Calculated properties

| formula | symmetry | case | theory | remark | result | lab value |
|---|---|---|---|---|---|---|
| tungsten diphosphide (WP2) | Cmc2_1, no. 36 | +2% (001) biaxial strain | hybrid DFT (HSE06) | - | volume per atom 14.9 A^3/atom | unstrained WP2 (Cmc21): volume 14.64 Å³/atom (diffraction) |
| lithia (Li2O) | P4_2/mnm, no. 136 | - | DFT-PBEsol | without LO-TO splitting | highest Γ-point phonon frequency 702 cm^-1 | Li2O (antifluorite, Fm-3m): highest zone-centre phonon 520 cm⁻¹ (powder, Raman spectroscopy) |
| AuInNiSn | P3m1, no. 156 | - | DFT (LDA) | - | DOS within ~0.2 eV of E_F 0.490 states/eV per atom; mean Fermi velocity ⟨v_F⟩ 7.758 10⁵ m/s | - |
| BePbS4Zn2 | P3m1, no. 156 | - | DFT (r2SCAN) | without LO-TO splitting | highest Γ-point phonon frequency 519 cm^-1 | - |
| Au2AgGa | R-3m | - | DFT-PBEsol | - | lowest optical phonon frequency at Γ (imaginary shown as negative) 40.05 cm^-1 | - |
| AsBi3Se6 | R3m, no. 160 | ε_biax = +2% in the (0001) plane, all other strains zero | SevenNet-0+D3(BJ) (machine-learned potential) | without LO-TO splitting | highest Γ-point phonon frequency 173 cm^-1 | - |
| CuPt-ordered AsGa2P | R3m, no. 160 | - | DFT-PBEsol | - | theoretical E_g^dir 0.938 eV | GaP0.5As0.5 (alloy, F-43m): smallest direct gap 2.04 eV (polycrystal, 1e+17 carriers per cm³, 300 K, electroreflectance) |
| GePt2SnTi2 | R3m, no. 160 | - | PET-OMAD-S (machine-learned potential) | - | lowest optical phonon frequency at Γ (imaginary shown as negative) 73.48 cm^-1 | - |
| Co2NbSi2 | I4/mmm, no. 139 | - | vdW-DF-C09 | - | DOS within ~0.4 eV of E_F 0.605 states/eV per atom | - |
| GaPPd2Sr | I4mm, no. 107 | - | PET-OMAD-S (machine-learned potential) | - | elastic stiffness coefficient c44 48.12 GPa; Poisson's ratio (Voigt–Reuss–Hill average) 0.321; isotropic aggregate V_P 4.272 km s⁻¹; v_t (polycrystal) 2.193 km s⁻¹; Debye temperature derived from elastic moduli 277.2 K | - |
| In2Ga3N2As3 | Imm2 | - | hybrid DFT (HSE06) | - | theoretical energy band gap 0.00 eV | - |
| TaV3Ga2C2 | P3m1 | - | WC | - | DOS within ~0.2 eV of E_F 0.558 states/eV per atom | - |